DFT results

Formula, Symmetry, Case, Functional, Remark, Result, experimental value
tetragonal Sc-Pd-Ag compound ScPd2Ag, P4/mmm, at the lattice parameters of ScPd2Cu, DFT-LDA, -, "near-Fermi-level density of states (DOS, window half-width ≈ 0.2 eV) 0.246 states/eV per atom; mean Fermi velocity ⟨vF⟩ 2.905 10⁵ m/s", -
orthorhombic CsKPdCl4 (cesium potassium palladium chloride), Pmmm, -, LAK, -, calculated lowest direct bandgap 2.002 eV, -
tetragonal Sr-Ni-In compound SrNi2In2, I4/mmm, -, DFT (PBEsol), -, "near-Fermi-level density of states (DOS, window half-width ≈ 0.2 eV) 0.696 states/eV per atom; Hill shear modulus 27.67 GPa; Young's modulus (Voigt–Reuss–Hill average) 74.19 GPa; c11 114.2 GPa; c12 48.64 GPa; c13 66.00 GPa", -
ZrSi2-type hafnium disilicide, -, under biaxial strain of +1.5% in the (010) plane, rev-vdW-DF2, -, "near-Fermi-level density of states (DOS, window half-width ≈ 0.2 eV) 0.263 states/eV per atom", -
L10 iron platinum, P4/mmm, uniaxially strained by +2% along [100], r2SCAN meta-GGA, -, net spin moment 1.8 Bohr magnetons per atom, unstrained FePt (P4/mmm): net moment = 1.7 μB/atom
cubic silicon tetrafluoride, I-43m, external pressure of 6 GPa, r2SCAN+D3(BJ), doubtful, volumetric change -20.94 %, -
monoclinic YScAl2N4 (yttrium scandium aluminum nitride), P2/m, "+3.6% equibiaxial strain in (001), other strain components zero", PET-MAD-S 1.6 (machine-learned potential), -, strain energy 43.34 meV atom⁻¹; ⟨σ∥⟩ (tension positive) 16.89 GPa, -
fluorite-type barium chloride, -, -, r2SCAN meta-GGA, -, density 3.507 g/cm^3; mean NN distance 3.175 angstrom; cell parameter a 7.333 angstrom; mean nearest-neighbour (NN) distance of barium for a coordination number of 8 3.175 angstrom, "a = 7.34 Å (fluorite); BaCl2 (α, monoclinic): density = 3.856 g/cm³ (297 K)"
tetragonal Zr-Co-Zn compound Zr3CoZn2, P4/mmm, -, DFT (PBEsol), not the ground state; doubtful, "near-Fermi-level density of states (DOS, window half-width ≈ 0.2 eV) 0.618 states/eV per atom", -
monoclinic K2ScSbTe3S, Pm, uniaxially strained by +1.2% along [001], HSE06 hybrid DFT, -, calculated lowest direct bandgap 1.995 eV, -
trigonal ordered Hf0.5Ti0.5SnC2, P3m1, under biaxial strain of -3% in the (11-20) plane, HSE06 hybrid DFT, -, calculated energy gap 1.8 eV, -
Ti4NiZn, P4/mmm, -, HSEsol, -, volume 15 Å³/atom, -
HgGeS, P3m1, "+2.4% biaxial strain in the (0001) plane, other dimensions held", DFT-LDA, doubtful: it relaxed to a cell whose proportions differ from the given one's by over 8%; without LO-TO splitting, top zone-centre optical mode 342 1/cm, -
monoclinic ordered LaTa0.5Nb0.5S4, C2, -, GW (G0W0@HSE06), -, calculated energy gap 1.5 eV, -
monoclinic Cu-In-Pd compound CuInPd, P2_1/m, -, HSE06 hybrid DFT, -, "near-Fermi-level density of states (DOS, window half-width ≈ 0.2 eV) 0.203 states/eV per atom", -
rhombohedral InGa5AlAs7 (indium gallium aluminum arsenide), R3m, -, PET-OMat-S (machine-learned potential), -, Hill shear modulus 34.99 GPa; Young's modulus (Voigt–Reuss–Hill average) 87.33 GPa; c11 108.9 GPa; c12 34.40 GPa; c13 28.08 GPa; c33 121.1 GPa, -
Ga4P3As, P3m1, -1% biaxial strain in the (11-20) plane, DFT (PBEsol), doubtful, low-frequency dielectric constant 13, -
Ba2SrCaCu, P4/mmm, on the lattice of Ba2SrCaAg, r2SCAN meta-GGA, -, ρ × λ parallel to the c axis 37.57 10⁻¹⁶ Ω m², -
rhombohedral Li4ZnN2 (lithium zinc nitride), R-3m, -, HSE06 hybrid DFT, doubtful: it includes the strain energy of another functional's geometry, formation energy from the elements -0.4 eV atom⁻¹, -
monoclinic Al3Te2Se, C2/m, -, SevenNet-l3i5 (machine-learned potential), -, ω_max(Γ) of the simulation cell 261.4 1/cm, -
InNbO4, P21/c, -, DFT (PBEsol), -, volume 12 Å³/atom, InNbO4 (P2/c): volume = 11.96 Å³/atom (diffraction)
cubic Ta-Rh-Cu compound TaRhCu4, F-43m, -, r2SCAN+SOC, -, "near-Fermi-level density of states (DOS, window half-width ≈ 0.2 eV) 0.270 states/eV per atom", -
CaMgAsBr, P4/nmm, -, r2SCAN meta-GGA, -, average electron effective mass 0.40 mₑ, -
chalcopyrite BeSnAs2, I-42d, -, r2SCAN meta-GGA, -, volume 22 Å³/atom, -
hexagonal KYS2 (potassium yttrium sulfide), P6_3/mmc, at the lattice parameters of RbYS2, DD-r2SCANH, -, calculated lowest direct bandgap 4.842 eV, -
MgZn3Te4, P-43m, -, DFT (PBEsol), -, min. optical phonon freq. at Γ (imag. as negative) 51.26 1/cm; average high-frequency dielectric constant 8.089; isotropically averaged refractive index n(λ → ∞) 2.844; extraordinary minus ordinary refractive index 0.000, -
tetragonal Hf3NbCN2, I4mm, -, DFT (PBEsol), -, "near-Fermi-level density of states (DOS, window half-width ≈ 0.2 eV) 0.367 states/eV per atom; Hill shear modulus 124.2 GPa; Young's modulus (Voigt–Reuss–Hill average) 317.4 GPa; c11 427.8 GPa; c12 172.4 GPa; c13 128.4 GPa", -
cubic ZnY3N (zinc yttrium nitride), Pm-3m, -, PET-MAD-S 1.6 (machine-learned potential), -, longitudinal acoustic velocity (polycrystalline average) 5.286 km/s; polycrystalline transverse sound velocity 3.175 km/s; Debye characteristic temperature from elastic data 375.1 K, -
monoclinic MgThI2Br4, C2/m, -, BEEF-vdW, doubtful, average electron effective mass 7.51 mₑ, -
trigonal dicesium hexachloroplutonate, P-3m1, -, DFT (PBEsol), -, net spin moment 0.4 Bohr magnetons per atom, -
cubic BaAlF6 (barium aluminum fluoride), Fm-3m, -, TPSS, -, formation energy from the elements -3.2 eV atom⁻¹, -
hexagonal H4NF, P6_3mc, -, DFT-LDA, -, volume 9 Å³/atom, volume = 10.17 Å³/atom (diffraction)